DFT results

* Fe2NiSi (space group F-43m): r2SCAN+rVV10 density of states N(E) averaged over approximately EF ± 0.2 eV 0.434 states/eV per atom, Fermi-surface average of vF 4.953 10⁵ m/s, spin polarisation near the Fermi level -19.90 %, maximum local spin moment 2.913 μB
* tetragonal Cu₃Ni (space group I4/mmm), on the lattice of Cu3Al: r2SCAN-L density of states N(E) averaged over approximately EF ± 0.2 eV 0.527 states/eV per atom, Fermi-surface average of vF 4.902 10⁵ m/s, maximum local spin moment 0.000 μB
* orthorhombic TaVMn (space group Imma): WC density of states N(E) averaged over approximately EF ± 0.2 eV 1.021 states/eV per atom
* tetragonal Ag₅Al (space group P4/mmm), +1.5% uniaxial strain along [100]: PBEsol density of states N(E) averaged over approximately EF ± 0.2 eV 0.286 states/eV per atom, strain energy per atom 0.900 meV per atom, uniaxial stress (+ tensile, − compressive) 0.460 GPa
* trigonal Ta₂Nb₂VN₅ (space group P3m1): MS-PBEl density of states N(E) averaged over approximately EF ± 0.2 eV 0.077 states/eV per atom
* hexagonal ZrMoC₂ (space group P6₃/mmc): SG4 density of states N(E) averaged over approximately EF ± 0.2 eV 0.036 states/eV per atom
* orthorhombic TaRh₂B₄ (space group Immm), -1.5% uniaxial strain along [001]: HISS density of states N(E) averaged over approximately EF ± 0.2 eV 0.162 states/eV per atom, strain energy per atom 3.616 meV per atom, uniaxial stress (+ tensile, − compressive) -8.332 GPa
* Ta2Mo3 (space group R-3m): r2SCAN+SOC density of states N(E) averaged over approximately EF ± 0.2 eV 0.442 states/eV per atom
* hexagonal CoSnO₂ (space group P6₃/mmc): r2SCAN density of states N(E) averaged over approximately EF ± 0.2 eV 0.146 states/eV per atom
* tetragonal ordered Ta₀.₅Nb₀.₅Pd (space group P4mm): vdW-DF3-opt1 density of states N(E) averaged over approximately EF ± 0.2 eV 0.729 states/eV per atom, Fermi-surface average of vF 3.826 10⁵ m/s
* orthorhombic Hf₂ZrN (space group Cmmm), +2.4% uniaxial strain along [010], other dimensions held: PBEsol density of states N(E) averaged over approximately EF ± 0.2 eV 0.471 states/eV per atom, Fermi-surface average of vF 3.744 10⁵ m/s, strain energy per atom 7.279 meV per atom, uniaxial stress (+ tensile, − compressive) 5.540 GPa
* tetragonal WRu₂Ni (space group I4/mmm), on the lattice of WCo2Ni: r2SCAN density of states N(E) averaged over approximately EF ± 0.2 eV 0.824 states/eV per atom, Fermi-surface average of vF 4.901 10⁵ m/s, maximum local spin moment 0.000 μB
* tetragonal YTi₂Rh₃ (space group P4/mmm): SCAN (remark: doubtful) density of states N(E) averaged over approximately EF ± 0.2 eV 0.556 states/eV per atom
* LuNi2B2C (space group I4/mmm), +1% uniaxial strain along [001]: r2SCAN density of states N(E) averaged over approximately EF ± 0.2 eV 0.493 states/eV per atom, unscreened plasma energy averaged over polarisation directions 4.800 eV, basal-plane Drude plasma energy ħω_p 4.817 eV, Drude plasma frequency for light polarized along c 4.764 eV, orientationally averaged ρλ figure of merit 9.576 10⁻¹⁶ Ω m², resistivity–mean free path product in the basal plane 9.698 10⁻¹⁶ Ω m²; vs measured: unstrained LuNi2B2C (I4/mmm): plasma energy = 4 eV (single crystal), plasma energy = 3.3 eV (in the basal plane, infrared reflectance)
* InAg2Bi (space group Pm), at 8 GPa: PBEsol density of states N(E) averaged over approximately EF ± 0.2 eV 0.325 states/eV per atom, Fermi-surface average of vF 8.782 10⁵ m/s
* tetragonal LaPtAs (space group I4₁md): LDA+SOC density of states N(E) averaged over approximately EF ± 0.2 eV 0.511 states/eV per atom
* Ti2Au (space group I4/mmm): LDA density of states N(E) averaged over approximately EF ± 0.2 eV 0.494 states/eV per atom, Fermi-surface average of vF 3.888 10⁵ m/s, Voigt–Reuss–Hill shear modulus 53.50 GPa, modulus of elasticity (Hill average) 144.7 GPa, elastic constant C11 238.0 GPa, elastic constant C12 93.32 GPa
* tetragonal VRu₂Si (space group P4/mmm): LDA density of states N(E) averaged over approximately EF ± 0.2 eV 0.704 states/eV per atom, Fermi-surface average of vF 3.613 10⁵ m/s
* tetragonal Sr₂BiF₂ (space group I4/mmm): PBEsol density of states N(E) averaged over approximately EF ± 0.2 eV 0.147 states/eV per atom
* L12 Pt₃Pb (space group Pm3̄m): optB88-vdW density of states N(E) averaged over approximately EF ± 0.2 eV 0.311 states/eV per atom, Fermi-surface average of vF 2.812 10⁵ m/s
* ZnCuAg4 (space group C2/m): optB86b-vdW density of states N(E) averaged over approximately EF ± 0.2 eV 0.271 states/eV per atom
* cubic Ni₃AuIn₄ (space group Im3̄m): r2SCAN+rVV10 density of states N(E) averaged over approximately EF ± 0.2 eV 0.355 states/eV per atom
* tetragonal Zr₃MoAu₂ (space group P4/mmm), on the lattice of Zr3MoRh2: mBEEF density of states N(E) averaged over approximately EF ± 0.2 eV 0.823 states/eV per atom
* orthorhombic Hf₂Zr₂CN (space group Cmmm): HSE06 density of states N(E) averaged over approximately EF ± 0.2 eV 0.370 states/eV per atom
* tetragonal TiVSi (space group P4/nmm): LDA density of states N(E) averaged over approximately EF ± 0.2 eV 0.498 states/eV per atom
* CaCuIn5 (space group P4/mmm): HSE06 density of states N(E) averaged over approximately EF ± 0.2 eV 0.381 states/eV per atom
* tetragonal SnP (space group I4mm): HSE06 density of states N(E) averaged over approximately EF ± 0.2 eV 0.214 states/eV per atom, Fermi-surface average of vF 15.59 10⁵ m/s
* BaPt3O6 (space group Cmmm): r2SCAN density of states N(E) averaged over approximately EF ± 0.2 eV 0.210 states/eV per atom, Voigt–Reuss–Hill shear modulus 53.61 GPa, modulus of elasticity (Hill average) 147.0 GPa, Poisson's ratio from the Hill-averaged bulk and shear moduli 0.371, longitudinal sound velocity vl (polycrystalline) 4.995 km s⁻¹, shear sound speed (polycrystalline) 2.265 km s⁻¹
* hexagonal Ir₃Pd₃Ge₂Si (space group P6̄): rev-vdW-DF2 density of states N(E) averaged over approximately EF ± 0.2 eV 0.677 states/eV per atom
* tetragonal WZn₂Ga (space group P4/mmm): SCAN density of states N(E) averaged over approximately EF ± 0.2 eV 0.470 states/eV per atom, Fermi-surface average of vF 4.937 10⁵ m/s
* orthorhombic IrPdO₄ (space group Cmmm), +2.25% biaxial strain in the (001) plane, other dimensions held: r2SCAN density of states N(E) averaged over approximately EF ± 0.2 eV 0.341 states/eV per atom, spin polarisation near the Fermi level 5.11 %, maximum local spin moment 0.520 μB, strain energy per atom 15.82 meV per atom, average in-plane stress (tensile positive) 9.789 GPa
* RhIr7 (space group Fm-3m): MS2 density of states N(E) averaged over approximately EF ± 0.2 eV 0.920 states/eV per atom